Compound, Symmetry, System, Theory, Remark, Result, lab value
Ag4S4Ti, "I-42m, no. 121", -, DFT-r2SCAN, -, atomic volume 22 A^3/atom, -
CoMn3Sn8, "P422, no. 89", -, DFT-PBEsol, doubtful, bulk modulus K 94 GPa, -
CuFe2MnNi6Pt2, "I4mm, no. 107", -, DFT-r2SCAN, -, E_form -0.1 eV atom⁻¹, -
MgSn, P-6m2, -, DFT-r2SCAN, -, theoretical density 4.934 g cm⁻³; average nearest-neighbor distance 3.118 Å; a-axis lattice constant 3.380 Å; c-axis lattice parameter 4.865 Å; Mg-site bond length averaged over the 12 nearest neighbours 3.249 Å, -
cubic perovskite FeO3Sr, "Pm-3m, no. 221", "biaxial ε∥ = +3%, (110) plane", SOGGA, -, atomic volume 11 A^3/atom, -
Ge2MgO6Sn, "R3, no. 146", -, r²SCAN+rVV10, -, E_form -1.9 eV atom⁻¹, -
AgTaTiW, "P4mm, no. 99", -, TPSS, -, "near-Fermi-level density of states (DOS, window half-width ≈ 0.2 eV) 0.989 states/eV per atom; Fermi-surface average of vF 3.254 10⁵ m/s", -
Pt3S2Se6, "P1, no. 1", -, LAK, doubtful: it includes the strain energy of another functional's geometry, ΔE_mix vs. R-3 Pt3Se8 and R-3 Pt3S8 8.176 meV atom⁻¹, -
CHf8N, "Fm-3m, no. 225", at the lattice parameters of Ti8CN, SevenNet-l3i5 (machine-learned potential), without LO-TO splitting, highest optical phonon frequency at Γ 732 cm^-1, -
AlHf5N4, "I4/m, no. 87", at p = 6 GPa, DFT-PBEsol, -, "near-Fermi-level density of states (DOS, window half-width ≈ 0.2 eV) 0.315 states/eV per atom", -
C2Ga2Nb3V, "P3m1, no. 156", -, DFT-HSE06, -, theoretical Eg 0.0 eV, -
Ag2Rb2SeTe, "P-6m2, no. 187", "biaxial ε∥ = -2%, (10-10) plane", vdW-DF3-opt2, -, atomic volume 31 A^3/atom, -
InS3Sb, "C2/m, no. 12", -, DD-RSH-CAM, -, theoretical smallest valence-to-conduction band gap at the same k-point 2.014 eV, -
CsKS, "P4/nmm, no. 129", -, DFT-r2SCAN, -, electron effective mass 0.32 m0, -
Mg2O3Zn, "Cmc2_1, no. 36", -, AM05, -, ΔE_mix vs. P63mc ZnO and P63mc MgO -5.761 meV atom⁻¹, -
NbW3, "Immm, no. 71", at p = 6 GPa, DFT-r2SCAN, -, theoretical Eg 0.0 eV, -
LiFeCl6, P-1, -, PET-OMat-S (machine-learned potential), -, E_form -0.9 eV atom⁻¹, -
body-centered cubic Na, -, "biaxial ε∥ = -2.25%, (111) plane", rVV10, "doubtful: the k-mesh, or the interpolation on it, may be too coarse", atomic volume 34 A^3/atom, "unstrained Na (Im-3m): volume 37.71 Å³/atom (5 K, diffraction)"
GaIrLa2Sb, "P4/mmm, no. 123", -, DFT-PBEsol, -, lowest Γ-point phonon frequency excluding acoustic modes (imaginary reported as negative) 40.65 cm^-1, -
Br6K2Mo, "R-3, no. 148", -, rVV10, -, E_form -1.4 eV atom⁻¹, -
Al3As3Ga2Sb2, "Cm, no. 8", "biaxial ε∥ = -1%, (001) plane", DFT-HSE06, -, theoretical Eg 1.5 eV, -
LiScSn2O6, R3, -2.4% uniaxial strain along [0001], DFT-PBEsol, without LO-TO splitting, highest optical phonon frequency at Γ 680 cm^-1, -
AlSb, "P4_2/mnm, no. 136", -, DFT-PBEsol, without LO-TO splitting, highest optical phonon frequency at Γ 328 cm^-1, AlSb (F-43m): highest zone-centre phonon 319 cm⁻¹ (infrared reststrahlen reflectivity)
BeCdSSe, "Pmn2_1, no. 31", -, DFT-r2SCAN, -, maximum distance from Be to its first-shell neighbors 2.316 Å, -